Calculated properties

Experiment gives Ga2RuLi (Fm-3m) a volume of 14.03 Å³/atom (diffraction). According to r2SCAN meta-GGA, Ga2RuLi (No. 225) has a mean atomic volume of 13.5 Å^3/atom.